Q: What does r2SCAN+rVV10 give for V4NiGaC2 (P-6m2)?
A: The volume is 11.2 Å³ per atom.

Task: estimate the HSE06 result for ZnMgRbBO3Br2 (R3, no. 146).
Answer: volume 24.1 Å³ per atom

Task: estimate the rVV10 result for MgHg2Cl6 (C2/m).
Answer: volume 25.1 Å³ per atom

Task: estimate the HSE06 result for SnSrC (P4/nmm, no. 129).
Answer: volume 23.3 Å³ per atom

Q: What does LDA give for NbZrC (R3m, no. 160)?
A: The volume is 14.9 Å³ per atom.

Task: estimate the LDA result for PdTiGe (P-62m, no. 189).
Answer: volume 15.0 Å³ per atom
In experiments on it, the volume is 15.52 Å³/atom (293 K, diffraction).

Task: estimate the PBEsol result for La2Co4SbAs3 (Amm2).
Answer: volume 17.4 Å³ per atom

Q: What does AM05 give for AgSr2 (Pnnm, no. 58) (at p = 2 GPa)?
A: The volume is 37.6 Å³ per atom.

Task: estimate the HSE06+D3(BJ) result for SnHf2S3Se3 (P3m1, no. 156) ((0001) in-plane biaxial strain of -1.5%).
Answer: volume 21.9 Å³ per atom

Q: What does LDA give for Cu2Mo (Fd-3m, no. 227)?
A: The volume is 12.1 Å³ per atom.

Task: estimate the PET-OMat-S+D3(BJ) (machine-learned potential) result for InAl3GaBAs6 (Cm, no. 8).
Answer: volume 22.0 Å³ per atom

Q: What does PBEsol+D3(BJ) give for SrCu (R-3m)?
A: The volume is 28.1 Å³ per atom.

Task: estimate the PBEsol result for CuCNS (P6_3mc, no. 186).
Answer: volume 16.6 Å³ per atom
Measurements on CuCNS (Pbca) find a volume of 16.53 Å³/atom (diffraction).

Task: estimate the PBEsol result for Ba4ZnCd (Cmmm) (-1.5% biaxial strain in the (001) plane).
Answer: volume 41.1 Å³ per atom

Q: What does HSE06 give for AuRb4Cl3 (Pm-3m, no. 221)?
A: The volume is 38.9 Å³ per atom.

Q: What does r2SCAN give for SnCaSr (F-43m, no. 216)?
A: The volume is 39.4 Å³ per atom.
Experiment gives SnCaSr (Pnma) a volume of 35.12 Å³/atom (diffraction).

Task: estimate the PBEsol result for Zn6SeS5 (P31m, no. 157).
Answer: volume 19.7 Å³ per atom

Q: What does r2SCAN give for AlPdTe4 (P-1, no. 2) (remark: doubtful: this method may have relaxed the cell to another structure than the given one)?
A: The volume is 26.6 Å³ per atom.

Task: estimate the PBEsol result for MgPd2Sn (Fm-3m).
Answer: volume 16.5 Å³ per atom

Task: estimate the PET-MAD-S 1.6+D3(BJ) (machine-learned potential) result for HfSnO4 (Cmmm) (at 5 GPa).
Answer: volume 12.0 Å³ per atom

Task: estimate the r2SCAN+SOC result for Al2Ag2MgBa (P-3m1, no. 164).
Answer: volume 24.1 Å³ per atom

Q: What does PBEsol give for Sb3Ga2PAs4 (Imm2, no. 44)?
A: The volume is 26.7 Å³ per atom.

Q: What does PBEsol give for NaSbSe3 (C2/m)?
A: The volume is 28.2 Å³ per atom.

Task: estimate the MACE-MPA-0 (machine-learned potential) result for ZrNbGe2As2 (P4mm, no. 99).
Answer: volume 17.8 Å³ per atom

Q: What does r2SCAN+SOC give for Al4V4Nb3Ta (Pmm2, no. 25)?
A: The volume is 15.5 Å³ per atom.

Task: estimate the LDA result for GeZr2S3Se3 (P3m1, no. 156) ((10-10) in-plane biaxial strain of -1.5%).
Answer: volume 20.9 Å³ per atom

Q: What does PET-MAD-S 1.6 (machine-learned potential) give for NbRb2SeCl5 (I4mm, no. 107)?
A: The volume is 29.1 Å³ per atom.

Q: What does r2SCAN give for CuZnPtHf (I-4m2, no. 119)?
A: The volume is 15.4 Å³ per atom.

Task: estimate the PET-MAD-S 1.6+D3(BJ) (machine-learned potential) result for VNICl3 (P-1, no. 2).
Answer: volume 25.5 Å³ per atom

Q: What does HSE06 give for Co2NbSi2 (Fmmm)?
A: The volume is 12.4 Å³ per atom.

Task: estimate the OFR2 result for In2Ag2Se3S (Pm, no. 6) (-1% strain applied along the [010] axis).
Answer: volume 26.7 Å³ per atom

Task: estimate the HSE06 result for Zn2Au2La (I4/mmm, no. 139) (+1.5% strain applied along the [001] axis).
Answer: volume 21.3 Å³ per atom